CsAgSn3 in I4mm; r2SCAN+rVV10; bulk modulus B 40 GPa
KZnSb in P4/nmm; r2SCAN+rVV10; bulk modulus B 29 GPa
InSnSb in P3m1; r2SCAN+rVV10; bulk modulus B 43 GPa
rock-salt CaO in Fm-3m; r2SCAN+rVV10; bulk modulus B 120 GPa [measured: bulk modulus 111 GPa (lime, 298 K, isothermal)]
Sc4C2S in R-3m; r2SCAN+rVV10; bulk modulus B 101 GPa
Sr3Ga2 in C2/m; r2SCAN+rVV10; bulk modulus B 24 GPa
Pb16Ti15TaO48 in I4mm; r2SCAN meta-GGA; bulk modulus B 74 GPa
Mg6AuIn3 in P21/m; r2SCAN meta-GGA; bulk modulus B 48 GPa
LaRh2Sn in P63/mmc; r2SCAN meta-GGA; bulk modulus B 91 GPa
Cu5Au7 in C2/m; r2SCAN meta-GGA; bulk modulus B 153 GPa
Ca3Ni6Ge2 in Im-3m; r2SCAN meta-GGA; bulk modulus B 95 GPa
TcRu in P-6m2; r2SCAN meta-GGA; bulk modulus B 334 GPa
Sc2TiRh5B2 in P4/mbm; r2SCAN meta-GGA; bulk modulus B 214 GPa
LaPdIn2 in Cmcm; DFT-LDA; bulk modulus B 90 GPa
CaZnSe2 in Pmn21; r2SCAN+rVV10; bulk modulus B 48 GPa
Cd3BeTe4 in P-43m; r2SCAN+rVV10; bulk modulus B 46 GPa
Ti2CuIn in I4/mmm; r2SCAN+rVV10; bulk modulus B 121 GPa
Rh4Al13 in C2/m; r2SCAN meta-GGA; bulk modulus B 135 GPa
FeSi in Pm-3m; DFT (PBEsol); bulk modulus B 261 GPa [measured: bulk modulus 225 GPa (powder, experimental equation of state to 67 GPa)]
Cs2Pd3Te4 in Fmmm; r2SCAN+rVV10; bulk modulus B 21 GPa
K2HoF5 in Pnma; r2SCAN+rVV10; bulk modulus B 46 GPa
Bi12FeTa3O28 in P1; r2SCAN meta-GGA; bulk modulus B 102 GPa
LiTiCoGe in F-43m; r2SCAN meta-GGA; bulk modulus B 151 GPa
Sc7Cu2Te2 in Imm2; r2SCAN meta-GGA; bulk modulus B 74 GPa
LiIrGa2 in Fm-3m; r2SCAN meta-GGA; bulk modulus B 142 GPa
Ag16Cd7Ge8WTe8Se24 in P1; r2SCAN+rVV10; bulk modulus B 33 GPa
Sc5Rh2In4 in Pbam; r2SCAN meta-GGA; bulk modulus B 88 GPa
fcc Pb; r2SCAN+rVV10; bulk modulus B 47 GPa [measured: bulk modulus 43 GPa (298 K, isothermal)]
Sc2SbSe in Pnma; r2SCAN meta-GGA; bulk modulus B 76 GPa
TiVC in I-42d; r2SCAN meta-GGA; bulk modulus B 219 GPa
TlLa4Te3 in I4/mmm; r2SCAN+rVV10; bulk modulus B 57 GPa
NbAl31Bi16Sb16 in C2; r2SCAN+rVV10; bulk modulus B 52 GPa